CH7N5O3 (P-1): calculated and measured properties

Volume. Calculations give 8.4 Å³/atom with r²SCAN+rVV10. In the lab it is 9.08 Å³/atom (296 K, diffraction).